Simulation summary

With PBEsol+D4, we obtain for Ba<sub>3</sub>SiS<sub>5</sub> [No. 215] a low-frequency dielectric constant of 9.4. Calculations on CaTl2PbBr6 [R3] with GGA-PBEsol yield a low-frequency dielectric constant of 12.1. With GGA-PBEsol, we obtain for Zn<sub>2</sub>CaCs<sub>2</sub>Se<sub>4</sub> [No. 12] a low-frequency dielectric constant of 10.5. With GGA-PBEsol, we obtain for VScYAsO<sub>8</sub> [No. 119] a low-frequency dielectric constant of 15.7. With GGA-PBEsol, we obtain for Sr<sub>5</sub>BaN<sub>3</sub>H<sub>3</sub> [No. 157] a low-frequency dielectric constant of 16.6. Calculations on Zn<sub>2</sub>Be<sub>2</sub>TeS<sub>3</sub> [No. 8] with GGA-PBEsol yield a low-frequency dielectric constant of 8.9. Calculations on Li<sub>2</sub>TeF<sub>6</sub> [No. 162] with GGA-PBEsol yield a low-frequency dielectric constant of 16.7. With r²SCAN, we obtain for Zn3Sb2O6 [P21/c] a low-frequency dielectric constant of 8.2. With GGA-PBEsol, we obtain for cubic spinel zinc orthogermanate [No. 227] a low-frequency dielectric constant of 12.5. In experiments on Zn2GeO4 (R-3), the static permittivity is 7.02 (polycrystal, infrared dispersion analysis). Calculations on TlCsO<sub>2</sub> [No. 166] with GGA-PBEsol (remark: doubtful) yield a low-frequency dielectric constant of 16.9. Calculations on Cd<sub>4</sub>Se<sub>3</sub>S [No. 215] with GGA-PBEsol (remark: doubtful) yield a low-frequency dielectric constant of 12.4. With GGA-PBEsol, we obtain for Sc3Cu3SeS5 [P31m] a low-frequency dielectric constant of 21.0.